Calculations on hexagonal Ni1 P1 Pd1 (P-62m) with PBE yield a density of 8.494 g/cm³, a mean distance to the nearest neighbour of 2.344 Å, a lattice constant a of 6.025 Å, a lattice constant c of 3.658 Å and a mean distance from the Pd site to its 11 nearest neighbours of 2.685 Å.
With r²SCAN, we obtain for monoclinic ordered GaP0.25As0.75 (Pc) (+1% biaxial strain in the (010) plane) a hole mass (harmonic mean over directions) of 0.146 m_e.
With r²SCAN, we obtain for orthorhombic Ba1 O6 Sn1 Zr2 (Pmm2) (+1% biaxial strain in the (001) plane, other dimensions held) a mean electron mass of 0.87 m_e.
Calculations on hexagonal ordered Ge1.5Sn1.5N4 (P-6) (at 10 GPa) with PBE yield a lattice constant a of 8.220 Å, a lattice constant c of 3.200 Å, a density of 6.084 g/cm³ and a mean distance to the nearest neighbour of 1.886 Å.
Calculations on TiCo2 (Fd-3m) (on the lattice of ZrCo2) with r²SCAN (remark: doubtful; without LO-TO splitting) yield a top optical phonon of 325 cm-1.
With PBE0@PBE, we obtain for GaAl2B3N6 (Cm) (+1.5% uniaxial strain along [010]) a computed smallest direct gap of 4.162 eV.
Calculations on orthorhombic ordered Zr0.5Ti0.5Si0.5Ge0.5 (Pmm2) with SevenNet-0 (machine-learned potential) (remark: without LO-TO splitting) yield a top optical phonon of 306 cm-1.
With AM05, we obtain for orthorhombic Hf2 K1 O6 Sc1 (Amm2) (at 5 GPa) (remark: doubtful) a mean electron mass of 2.45 m_e.
Calculations on cubic Ag2 Mg1 (Fd-3m) with rVV10 yield a volume of 20.1 Å³/atom.
With LDA, we obtain for rhombohedral O6 Pb2 Sn1 Zr1 (R3m) (-1.6% biaxial strain in the (0001) plane) a lattice constant a of 5.683 Å, a lattice constant c of 14.56 Å, a density of 8.812 g/cm³, a mean distance to the nearest neighbour of 2.097 Å, a shortest distance from Pb to its first shell of neighbours of 2.435 Å and a longest distance from Pb to its first shell of neighbours of 2.481 Å.
With PET-OMat-S (machine-learned potential), we obtain for tetragonal Al1 Cu1 Pt1 (I4mm) (at 3 GPa) a volume of 13.6 Å³/atom.
With PBE, we obtain for AgY2Ge2 (P4/mbm) (+2% biaxial strain in the (100) plane, other dimensions held) an energy relative to the unstrained cell of 9.178 meV/atom and a mean in-plane stress, positive in tension of 3.423 GPa.
With PBE, we obtain for trigonal Au1 Pd1 Sn2 (P-31m) a lowest optical phonon at the zone centre (negative if imaginary) of 26.12 cm⁻¹.
With PET-OMat-S (machine-learned potential), we obtain for rutile-type ruthenium oxide a lowest optical phonon at the zone centre (negative if imaginary) of 190.6 cm⁻¹.
With PBE, we obtain for Hg3SiO5 (P4/nmm) a volume of 14.4 Å³/atom.
With PET-OMat-S (machine-learned potential), we obtain for wurtzite aluminium antimonide (P63mc) a volume of 30.2 Å³/atom. Experimentally, AlSb (F-43m) has a volume of 28.86 Å³/atom (diffraction).